| formula | space group | system | functional | remark | highest optical phonon frequency at Γ [cm⁻¹] | measured |
|---|---|---|---|---|---|---|
| InGa5Sb6 | P3m1 | -3% biaxial strain in the (10-10) plane | r2SCAN | doubtful: differences from other cells or methods may come from unequal k-meshes, smearings or other settings; without LO-TO splitting | 234 | - |
| In2AlGaTe4 | I-42m | - | PBEsol | without LO-TO splitting | 303 | - |
| ordered Mg0.2Cd0.2Zn0.6Te | R3m | - | MACE-MPA-0+D3(BJ) (machine-learned potential) | without LO-TO splitting | 267 | - |
| Zr5Mo | C2/m | - | PET-OMat-S (machine-learned potential) | without LO-TO splitting | 181 | - |
| WPdNi2Ge2 | P4mm | - | r2SCAN | without LO-TO splitting | 284 | - |
| Cs2SbOCl5 | I4mm | - | r2SCAN | without LO-TO splitting | 776 | - |
| ordered K0.5Na0.5SrBr3 | R3 | - | MACE-MPA-0+D3(BJ) (machine-learned potential) | without LO-TO splitting | 150 | - |
| CsNaZnS2 | I-4m2 | - | r2SCAN | without LO-TO splitting | 355 | - |
| scheelite-type barium tungstate | I4_1/a | at 6 GPa | r2SCAN | without LO-TO splitting | 955 | BaWO4 (I41/a) at ambient pressure: highest zone-centre phonon = 925 cm⁻¹ (spontaneous Raman) |
| ZnHg5S2Te4 | P3m1 | - | PBEsol | without LO-TO splitting | 261 | - |
| Ba2Rh | Fm-3m | on the lattice of Sr2Rh | optPBE-vdW | without LO-TO splitting | 93 | - |
| ScAgCuAl | F-43m | - | PET-MAD-S 1.6 (machine-learned potential) | without LO-TO splitting | 251 | - |
| Al4Sb3Se | Pmm2 | on the lattice of Sc4Sb3Se | SevenNet-l3i5 (machine-learned potential) | without LO-TO splitting | 213 | - |
| ordered Ta0.5Nb0.5P | Pmm2 | - | PBEsol | without LO-TO splitting | 402 | - |
| ScZrAuZn | P4mm | - | MACE-MPA-0 (machine-learned potential) | without LO-TO splitting | 196 | - |
| ScY2Ga2N5 | R3m | - | MACE-MPA-0 (machine-learned potential) | without LO-TO splitting | 630 | - |
| SnSiO4 | Cmmm | +4.5% shear strain between [001] and [010] | PBEsol | without LO-TO splitting | 827 | - |
| Ga4SnAs2Se | I-42m | - | PBEsol | without LO-TO splitting | 252 | - |
| Si3CSn2 | Imm2 | +0.75% biaxial strain in the (100) plane | PBEsol | without LO-TO splitting | 506 | - |
| Zr3Pt2 | P-3m1 | - | PET-MAD-S 1.6 (machine-learned potential) | doubtful: it relaxed to a cell whose proportions differ from the given one's by over 8%; without LO-TO splitting | 185 | - |
| PbZn3SSe3 | P3m1 | - | MACE-MPA-0 (machine-learned potential) | without LO-TO splitting | 253 | - |
| MoN | P63/mmc | +1.2% biaxial strain in the (10-10) plane | PET-OMAD-S (machine-learned potential) | without LO-TO splitting | 611 | - |
| LaYCN2O2 | P3m1 | - | r2SCAN | without LO-TO splitting | 2113 | - |
| Te | P3121 | +1% uniaxial strain along [0001], other dimensions held | PET-OMat-S (machine-learned potential) | without LO-TO splitting | 134 | unstrained Te (P3121): highest zone-centre phonon = 141.2 cm⁻¹ (powder, Raman) |